| Compound | Space group | Case | Theory | Result | measured |
|---|---|---|---|---|---|
| tetragonal GeSb₂S₄ | I4̄m2, no. 119 | - | PBEsol | ρ_calc 4.720 g/cm^3; mean NN distance 2.675 Å; unit-cell edge length a 5.407 Å; lattice parameter c 10.69 Å; avg. 1NN shell distance (S site) 2.696 Å | - |
| monoclinic Ga₅InP₄As₂ | Cm, no. 8 | - | PBEsol | ρ_calc 4.695 g/cm^3; mean NN distance 2.388 Å; unit-cell edge length a 17.21 Å; b lattice parameter 3.936 Å; lattice parameter c 7.910 Å; conventional-cell β 103.3 ° | - |
| hexagonal Ru₄GeSn | P6̄, no. 174 | - | PBE | ρ_calc 10.47 g/cm^3; mean NN distance 2.501 Å; unit-cell edge length a 6.450 Å; lattice parameter c 7.867 Å; mean distance between the tin site and the 9 closest atoms 2.741 Å | - |
| hexagonal Zr₆BSnSi | P6̄, no. 174 | - | PBEsol | ρ_calc 6.772 g/cm^3; mean NN distance 2.693 Å; unit-cell edge length a 7.442 Å; lattice parameter c 3.604 Å; avg. 1NN shell distance (Zr site) 2.983 Å | - |
| rhombohedral B₂NSb | R3m, no. 160 | - | PBE | ρ_calc 5.314 g/cm^3; mean NN distance 1.790 Å; unit-cell edge length a 3.252 Å; lattice parameter c 16.11 Å; mean distance between the antimony site and the 4 closest atoms 2.195 Å | - |
| bcc iron | - | +2% biaxial strain in the (001) plane | PBE | ρ_calc 8.013 g/cm^3; mean NN distance 2.469 Å; shortest Fe–neighbor distance in the first coordination shell 2.469 Å; longest Fe bond length in the first coordination shell 2.469 Å; (001) out-of-plane strain -1.949 % | unstrained Fe (Im-3m): density 7897 kg/m³ (293 K, pure) |
| cubic copper aluminate (CuAl₂O₄) | Fd3̄m, no. 227 | - | PBEsol | ρ_calc 4.572 g/cm^3; mean NN distance 1.917 Å; unit-cell edge length a 8.079 Å; mean distance between the aluminum site and the 6 closest atoms 1.913 Å | density 4.625 g/cm³ (spinel, X-ray density), a = 8.076 Å (powder XRD) |
| PbHg5Se6 | P3m1 | - | PBE | ρ_calc 7.200 g/cm^3; mean NN distance 2.730 Å; unit-cell edge length a 4.450 Å; lattice parameter c 22.65 Å; mean distance between the mercury site and the 4 closest atoms 2.722 Å | - |
| tetragonal Pb₂HfTiO₆ | P4mm, no. 99 | - | PBE | ρ_calc 8.854 g/cm^3; mean NN distance 2.078 Å; unit-cell edge length a 4.029 Å; mean distance between the hafnium site and the 5 closest atoms 2.039 Å | - |
| trigonal In₃Ga₂AlSb₆ | P3m1, no. 156 | - | PBEsol | ρ_calc 5.445 g/cm^3; mean NN distance 2.715 Å; unit-cell edge length a 4.451 Å; lattice parameter c 22.07 Å; mean distance between the antimony site and the 4 closest atoms 2.738 Å | - |
| tetragonal SnBiSbSe₄ | I4̄m2, no. 119 | - | PBEsol | ρ_calc 6.500 g/cm^3; mean NN distance 2.876 Å; unit-cell edge length a 5.809 Å; lattice parameter c 11.59 Å; avg. 1NN shell distance (Se site) 2.897 Å | - |
| La4CuGaO8 | C2/m | - | PBEsol | ρ_calc 7.044 g/cm^3; mean NN distance 2.123 Å; unit-cell edge length a 12.49 Å; b lattice parameter 5.385 Å; lattice parameter c 5.724 Å; conventional-cell β 90.66 ° | - |
| trigonal rubidium hexafluoroplatinate(IV) (Rb₂PtF₆) | P3̄m1, no. 164 | - | PBE | ρ_calc 4.971 g/cm^3; mean NN distance 2.213 Å; unit-cell edge length a 6.092 Å; lattice parameter c 4.989 Å; mean distance between the platinum site and the 6 closest atoms 1.969 Å | a = 5.96, c = 4.83 Å (trigonal) |
| trigonal In₂GaYN₄ | P3m1, no. 156 | - | PBEsol | ρ_calc 6.132 g/cm^3; mean NN distance 2.092 Å; unit-cell edge length a 3.506 Å; lattice parameter c 22.60 Å; mean distance between the yttrium site and the 4 closest atoms 2.200 Å | - |
| orthorhombic silicon carbide (SiC) | Imm2, no. 44 | - | LDA | ρ_calc 3.188 g/cm^3; mean NN distance 1.796 Å; unit-cell edge length a 2.873 Å; b lattice parameter 3.109 Å; lattice parameter c 14.03 Å; mean distance between the carbon site and the 4 closest atoms 1.807 Å | SiC (α (hexagonal), P63mc): density 3.21 g/cm³ |
| HfC | P-6m2 | - | PBE | ρ_calc 12.01 g/cm^3; mean NN distance 2.366 Å; unit-cell edge length a 3.233 Å; lattice parameter c 2.909 Å; minimum nearest-neighbour distance for Hf 2.366 Å | HfC (Fm-3m): density 12.7 g/cm³ (ceramic, 298 K) |
| Ti3HfCAs3 | R3m | - | PBE | ρ_calc 7.203 g/cm^3; mean NN distance 2.473 Å; unit-cell edge length a 3.490 Å; lattice parameter c 36.64 Å; mean distance between the arsenic site and the 6 closest atoms 2.626 Å | - |
| InGa2AlP4 | R3m | - | PBEsol | ρ_calc 3.918 g/cm^3; mean NN distance 2.376 Å; unit-cell edge length a 3.925 Å; lattice parameter c 38.61 Å; mean distance between the phosphorus site and the 4 closest atoms 2.408 Å | - |
| orthorhombic BaCaHf₂O₆ | Amm2, no. 38 | - | r²SCAN | ρ_calc 7.383 g/cm^3; mean NN distance 2.156 Å; unit-cell edge length a 8.244 Å; b lattice parameter 5.822 Å; lattice parameter c 5.908 Å; mean distance between the hafnium site and the 6 closest atoms 2.074 Å | - |
| YHg | Pm-3m | +1% biaxial strain in the (001) plane | r²SCAN | ρ_calc 9.361 g/cm^3; mean NN distance 3.219 Å; shortest Y–neighbor distance in the first coordination shell 3.219 Å; longest Y bond length in the first coordination shell 3.219 Å; (001) out-of-plane strain -1.124 % | - |
| tetragonal YSc₂AlN₄ | I4̄m2, no. 119 | - | r²SCAN | ρ_calc 4.646 g/cm^3; mean NN distance 2.178 Å | - |
| cubic lanthanum trihydride | - | +1% uniaxial strain along [110] | PBE | ρ_calc 5.441 g/cm^3; mean NN distance 2.411 Å; shortest La–neighbor distance in the first coordination shell 2.412 Å; longest La bond length in the first coordination shell 2.417 Å; mean transverse strain ε_trans -0.370 % | unstrained LaH3 (face-centred cubic, Fm-3m): density 5.36 g/cm³ |
| cubic SnBi | Pm3̄m, no. 221 | - | PBE | ρ_calc 9.142 g/cm^3; mean NN distance 3.381 Å; unit-cell edge length a 3.904 Å; minimum nearest-neighbour distance for Bi 3.381 Å | - |
| tetragonal lanthanum digermanide (LaGe₂) | I4/mmm, no. 139 | - | PBEsol | ρ_calc 6.132 g/cm^3; mean NN distance 2.565 Å; unit-cell edge length a 4.308 Å; lattice parameter c 8.293 Å; avg. 1NN shell distance (Ge site) 2.367 Å | LaGe2 (α-ThSi2 type, I41/amd): density 7.059 g/cm³ (pycnometric) |